With PBE, we obtain for V7Co6B2C6 (space group P6/m, No. 175) an atomic volume of 10 Å³/atom.
With PET-OMat-S (machine-learned potential), we obtain for Ga4InN5 (space group R-3m, No. 166) (biaxially strained by -1% in the (0001) plane) an atomic volume of 10 Å³/atom.
With PBEsol, we obtain for KLuSn2O6 (space group Amm2, No. 38) (under 1.5 GPa) an atomic volume of 13 Å³/atom.
Calculations on Ba3Ti2SnO9 (space group Cmmm, No. 65) with MACE-MPA-0 (machine-learned potential) yield an atomic volume of 14 Å³/atom.
With PET-OMat-S (machine-learned potential), we obtain for NiO (nickel monoxide) (space group R-3m, No. 166) (biaxially strained by +1% in the (11-20) plane) an atomic volume of 10 Å³/atom. When unstrained NiO (Fm-3m) is measured, the volume is 9.11 Å³/atom (diffraction).
With r2SCAN+D3(BJ), we obtain for beta-tetrabromosilane (biaxially strained by +1.5% in the (100) plane) an atomic volume of 34 Å³/atom. In the lab, unstrained SiBr4 (P21/c) shows a volume of 33.91 Å³/atom (147 K, diffraction).
Calculations on NiSb2F12 (nickel hexafluoroantimonate) (space group P-1, No. 2) with LDA yield an atomic volume of 12 Å³/atom.
With SevenNet-0 (machine-learned potential), we obtain for CdZnH2F2 (space group Cmmm, No. 65) (under 5 GPa) (remark: doubtful: it relaxed to a cell whose proportions differ from the given one's by over 8%) an atomic volume of 11 Å³/atom.
Calculations on Li2BiSbO6 (space group P4/m, No. 83) (under 6 GPa) with PBE yield an atomic volume of 12 Å³/atom.
With PBE, we obtain for Co2AgCu2 (space group R-3m, No. 166) (biaxially strained by -1.2% in the (0001) plane) an atomic volume of 13 Å³/atom.
Calculations on titania(B) (space group C2/m, No. 12) with GFN1-xTB (tight binding) yield an atomic volume of 11 Å³/atom. When TiO2 (P42/mnm) is measured, the volume is 10.41 Å³/atom (diffraction).
With rev-vdW-DF2, we obtain for MoVS2Se2 (space group P-6m2, No. 187) an atomic volume of 19 Å³/atom.
With PBEsol, we obtain for ScAlN2 (space group Pna21, No. 33) (biaxially strained by -0.75% in the (100) plane) an atomic volume of 12 Å³/atom.
With PBEsol, we obtain for orthorhombic PtSi (space group Pnma) (-2% biaxial strain in the (001) plane) an atomic volume of 15 Å³/atom. Experimentally, unstrained PtSi (Pnma) has a volume of 14.79 Å³/atom (diffraction).
With optB88-vdW, we obtain for W3MoSi8 (space group P2/m, No. 10) an atomic volume of 14 Å³/atom.
With PBEsol, we obtain for NbWAsP3 (space group Cm, No. 8) (biaxially strained by +1.2% in the (001) plane) an atomic volume of 16 Å³/atom.
Calculations on AgAl (space group P-6m2) (+1.6% biaxial strain in the (0001) plane) with PBE yield an atomic volume of 17 Å³/atom. Measurements on unstrained AgAl (R-3m) find a volume of 17.18 Å³/atom (diffraction).
With PBEsol, we obtain for Nb2CN (space group Fd-3m, No. 227) an atomic volume of 11 Å³/atom.
With PBE, we obtain for K2HgTiTe4 (space group I-42m, No. 121) (biaxially strained by -3% in the (001) plane) an atomic volume of 33 Å³/atom.
Calculations on ZrSn3S8 (space group R-3m, No. 166) (-3% strain applied along the [0001] axis) with RPBE yield an atomic volume of 25 Å³/atom.
With r²SCAN, we obtain for Ag3CuSn4 (space group P-3m1) an atomic volume of 22 Å³/atom.
Calculations on NaCl-type lanthanum monoantimonide with PET-OMAD-S (machine-learned potential) yield an atomic volume of 34 Å³/atom. Experiment gives LaSb (Fm-3m) a volume of 34.17 Å³/atom (diffraction).
With PBE, we obtain for SnGeSb4Te8 (space group P2/m, No. 10) an atomic volume of 31 Å³/atom.
Calculations on Ga3AlAs4 (space group P-4m2) (+2% biaxial strain in the (001) plane) with PBEsol yield an atomic volume of 23 Å³/atom.
Calculations on ZrTiS2Se2 (space group P3m1, No. 156) with MACE-MPA-0+D3(BJ) (machine-learned potential) yield an atomic volume of 22 Å³/atom.
Calculations on Nb3VO8 (space group Cmmm, No. 65) (+2.4% strain applied along the [001] axis) with r²SCAN yield an atomic volume of 12 Å³/atom.
With PBEsol, we obtain for In2AlSb3 (space group P3m1, No. 156) an atomic volume of 33 Å³/atom.
With r²SCAN, we obtain for Pb2AlNbO6 (space group P4/mmm, No. 123) an atomic volume of 12 Å³/atom.
With LDA, we obtain for InSbSeTe2 (space group R3m, No. 160) an atomic volume of 28 Å³/atom.
With r²SCAN, we obtain for Ti2V2CN (space group C2/m, No. 12) (biaxially strained by +0.5% in the (001) plane) an atomic volume of 12 Å³/atom.
Calculations on SnSb2O6 (space group R3, No. 146) (+1% strain applied along the [11-20] axis) with LDA yield an atomic volume of 15 Å³/atom.
With PBE, we obtain for TaMo5 (space group Cmmm) an atomic volume of 16 Å³/atom.